Calculations on Zn substituting for Co (site 2 of 2) in Co3NiSi8 [Pmmm] (1 in 6) with DFT (LDA) yield a lattice parameter a of 3.790 Å, a unit cell dimension b of 5.331 Å, a c of 7.546 Å, an average bond length at the dopant site (8 nearest neighbors) of 2.422 Å and a ΔV$_{atom}$/V$_{atom}$ of 2.648 %.

With DFT (r2SCAN), we obtain for As$_{\mathrm{Sn}}$ (site 1 of 2) in Ag$_{5}$HgSn$_{2}$ [No. 6] (1 in every 8 substituted) a lattice parameter a of 5.364 Å, a unit cell dimension b of 4.802 Å, a c of 6.077 Å, an average bond length at the dopant site (12 nearest neighbors) of 3.019 Å and a ΔV$_{atom}$/V$_{atom}$ of -0.594 %.

Calculations on ZrTiGe2Si2 [C2] with DFT (r2SCAN) yield a lattice parameter a of 5.055 Å, a unit cell dimension b of 8.664 Å, a c of 5.103 Å, a ρ of 5.820 g/cm³, an average nearest-neighbor distance ⟨d$_{NN}$⟩ of 2.639 Å and an average bond length from Zr to its 10 closest atoms of 2.811 Å.

With DFT-PBEsol, we obtain for ordered GaP$_{0.5}$Sb$_{0.5}$ [No. 115] a lattice parameter a of 4.088 Å and a c of 23.04 Å.

Experiment gives CdS (F-43m) a = 5.818 Å. Calculations on zinc-blende CdS [F-43m] with DFT-PBE yield a lattice parameter a of 5.932 Å.

Calculations on P$_{\mathrm{S}}$ (site 2 of 3) in ordered CdS$_{0.875}$Se$_{0.125}$ [No. 65] (with 14.3% phosphorus) with DFT-PBEsol yield a lattice parameter a of 7.726 Å, a unit cell dimension b of 21.81 Å, a c of 3.813 Å, an average bond length at the dopant site (6 nearest neighbors) of 2.688 Å and a ΔV$_{atom}$/V$_{atom}$ of 0.012 %.

With DFT (r2SCAN), we obtain for HfTaC2 [R-3m] a lattice parameter a of 3.215 Å and a c of 31.49 Å.

Calculations on Mg$_{\mathrm{Na}}$ in ordered Na$_{0.5}$Li$_{0.5}$NbO$_{3}$ [No. 146] (1 in every 4 substituted) with DFT-PBE yield a lattice parameter a of 5.346 Å, a c of 13.97 Å, an average bond length at the dopant site (6 nearest neighbors) of 2.170 Å and a ΔV$_{atom}$/V$_{atom}$ of -2.014 %.

Measurements on Hg3Te2Br2 (I213) find a = 9.589 Å (cubic). Calculations on Hg3Te2Br2 [I213] with DFT-PBEsol yield a lattice parameter a of 9.618 Å.

Calculations on Bi substituting for S in NbMoSe2S2 [P-6m2] (25% Bi) with PBE+D3(BJ) yield a lattice parameter a of 3.302 Å, a c of 12.67 Å, an average bond length at the dopant site (3 nearest neighbors) of 2.990 Å and a ΔV$_{atom}$/V$_{atom}$ of 4.083 %.

Calculations on Hf substituting for Y in AuCu3-type YSn3 [Pm-3m] (12.5% Hf) with DFT (r2SCAN) yield a lattice parameter a of 4.682 Å, an average bond length at the dopant site (12 nearest neighbors) of 3.241 Å and a ΔV$_{atom}$/V$_{atom}$ of -0.940 %.

With DFT (r2SCAN), we obtain for Ti$_{5}$NbN$_{6}$ [No. 164] a lattice parameter a of 3.009 Å and a c of 14.89 Å.